r2SCAN+D4 gives a Ga_Zn center in NaZnP [P63/mmc] (1 in 8) a ΔE_sub of 1.22 eV.
r2SCAN meta-GGA gives GaAl4As3Sb2(1 0 0) surface [I-4m2] (8.3 Å film) a calculated band gap E_g of 1.10 eV.
r2SCAN+D3(BJ) gives rhombohedral Bi2Te3 [R-3m] a volume per atom of 35.0 A^3/atom. Measurements on it find a volume of 33.95 Å³/atom (diffraction).
r2SCAN+rVV10 gives a neutral Va_Ta center in Ta2MoCo9 [P-3m1] (36-atom cell, from the pure elements) an energy of formation of 4.45 eV.
rVV10 predicts that a two-dimensional crystal of NiSe [R-3m] (3 layers) has a DOS within ~0.2 eV of E_F of 0.852 states/eV per atom.
HSE06 hybrid DFT predicts that YScGa(1 0 0) surface [P4/nmm] (8.5 Å film) (remark: doubtful: it includes the strain energy of another functional's geometry) has a surface energy γ of 1.24 J/m².
HSE06 hybrid DFT predicts that the (100) surface of PdCu5 [Cmmm] (7.3 Å film) (remark: doubtful) has a DOS within ~0.2 eV of E_F of 0.248 states/eV per atom.
DFT-LDA predicts that In4AlGa7P6As6 [P1] has a calculated band gap E_g of 0.27 eV.